First-principles data

[PET-OMAD-S (machine-learned potential)] Bi3Se4 (space group R-3m), neutral Se vacancy (6-fold site), 28-atom cell, Bi-rich (remark: doubtful: it includes the strain energy of another functional's geometry): formation energy = 0.01 eV
[DFT (PBE)] Sn2PbS3 (space group P-3m1), (10-10) surface, 3.6 Å film: conduction band minimum below the vacuum level = 4.04 eV
[DFT (PBEsol)] Cs3RbBr2I2 (space group R-3m), (10-10) surface, 6.0 Å film: surface energy = 0.17 J/m^2
[HSE06 hybrid DFT] SnSSe, sheet (remark: doubtful): conduction band minimum below the vacuum level = 4.90 eV
[DFT (PBEsol)] tetragonal barium metatitanate (space group P4mm, no. 99), neutral barium vacancy (V_Ba), supercell of 40 atoms: average displacement of first-nearest-neighbor atoms away from the defect site = 0.041 angstrom, maximum change in position of a host atom = 0.066 angstrom
[DFT (PBEsol)] CoTi (space group Pm-3m, no. 221), (110) surface, t_film = 12.5 Å (remark: doubtful): net magnetization = 0.13 μ_B/atom
[r2SCAN meta-GGA] ordered In₀.₈Ga₀.₂As₀.₄Sb₀.₆ (space group R3m, no. 160), (11-20) surface, t_film = 8.9 Å: calculated E_gap = 1.08 eV
[revPBE] AlIn (space group P4/mmm): V/N = 22.8 Å3/atom
[PBE+D3(BJ)] Hf2ZrS6 (space group P-3m1), neutral Zr vacancy, 36-atom cell (remark: doubtful: the moment doesn't fit the electron count, so bands are partly filled on this k-mesh): total magnetic moment per cell = 2.124 Bohr magnetons, largest local magnetic moment (spin contribution) = 0.205 Bohr magnetons
[DFT (PBE)] Pb2Sn2I3Br5, sheet: thickness between the outermost atoms = 3.884 angstrom
[DFT (PBEsol)] LiSc (space group P4/nmm), (100) surface, 9.6 Å film: average nearest-neighbor distance = 2.970 angstrom, film thickness (nucleus to nucleus) = 8.410 angstrom, separation of the closest pair of atoms = 2.825 angstrom
[RPBE] SnGe15 (space group Cm), P substituting for Ge (site 9 of 15), 1 in 30 (remark: doubtful: it includes the strain energy of another functional's geometry): substitutional energy = 0.49 eV
[DFT (PBEsol)] Au₂InSn (space group Pmn2₁, no. 31), (100) surface, t_film = 8.1 Å: vacuum work function = 4.30 eV
[r2SCAN+D3(BJ)-ATM] dicesium tin hexaiodide (space group Fm-3m, no. 225), (111) surface, t_film = 20.0 Å: conduction band minimum below the vacuum level = 5.39 eV
[DFT (PBEsol)] Zr₂GaBi (space group Amm2, no. 38), (010) surface, t_film = 5.9 Å: vacuum work function = 3.87 eV
[TPSS] Hf6SnSiO16 (space group C2/m): direction-averaged hole mass m_h (harmonic mean) = 2.414 m_0
[DFT (PBE)] Ge₂Si₅C (space group I-4, no. 82), (100) surface, t_film = 7.9 Å: average nearest-neighbor distance = 2.138 angstrom, film thickness (nucleus to nucleus) = 6.481 angstrom, separation of the closest pair of atoms = 1.932 angstrom
[HSE06@PBE] wurtzite zinc telluride, (11-20) surface, t_film = 10.7 Å: calculated E_g (direct) = 2.817 eV; vs measured: ZnTe (P63mc): optical gap 3.13 eV (nanostructure, 1.5 nm, (11-20) face, UV-Vis absorption)
[DFT (PBE)] lanthanum copper oxysulfide (space group P4/nmm, no. 129), (100) surface, t_film = 4.0 Å: surface energy = 0.66 J/m^2
[DFT (PBEsol)] C54 TiSi2 (space group Fddd), (100) surface, 4.8 Å film: near-Fermi-level density of states (DOS, window half-width ≈ 0.2 eV) = 0.627 states/eV per atom
[RPBE] Ta6HgSn (space group Pm-3): calculated E_gap = 0.00 eV
[DFT (PBE)] pyrite-type SnO2 (space group Pa-3), (001) surface, 7.8 Å film: conduction band minimum below the vacuum level = 6.55 eV; vs measured: SnO2 (phase not stated): electron affinity 4.3 eV (conduction band minimum relative to vacuum)
[r2SCAN meta-GGA] CdHgMgTe3 (space group Imm2): V/N = 34.8 Å3/atom
[MS2] A15 Nb3Pt (space group Pm-3n): near-Fermi-level density of states (DOS, window half-width ≈ 0.4 eV) = 1.094 states/eV per atom
[DFT (PBE)] C2/c iron(II) metasilicate clinopyroxene, (001) surface, t_film = 7.5 Å: average nearest-neighbor distance = 1.698 angstrom, film thickness (nucleus to nucleus) = 6.216 angstrom, separation of the closest pair of atoms = 1.574 angstrom
[DFT (PBEsol)] InGaO3 (space group R3c), neutral In vacancy, 40-atom cell, from the pure elements: formation energy = 8.70 eV
[DFT (PBEsol)] YSc2In3N6 (space group P3m1), neutral In vacancy (site 1 of 3), 36-atom cell, from the pure elements: formation energy = 4.86 eV
[DFT (PBEsol)] LaBi₃Sc₂Al₂O₁₂ (space group P-4, no. 81) (remark: doubtful: the cell and its end members may not have kept one structure): energy of mixing ΔE_mix (reference states: La₂ScAlO₆ and Bi₂ScAlO₆, both in space group I4/m) = -0.198 meV atom⁻¹
[DFT (PBEsol)] theta-Al₂Cu (space group I4/mcm, no. 140), (101) surface, t_film = 9.4 Å: surface energy = 1.33 J/m^2
[DFT (PBEsol)] ordered Ga₀.₄Al₀.₆P₀.₆As₀.₄ (space group Cm, no. 8), (010) surface, t_film = 7.8 Å: average nearest-neighbor distance = 2.356 angstrom, film thickness (nucleus to nucleus) = 6.535 angstrom, separation of the closest pair of atoms = 2.324 angstrom
[DFT (PBE)] SnPbSTe (space group R3m, no. 160), (11-20) surface, t_film = 6.6 Å: surface energy = 0.33 J/m^2
[HSEsol] gallium bismide, (110) slab, ~9 Å thick, outermost Bi replaced by As: E_vac − E_VBM = 4.85 eV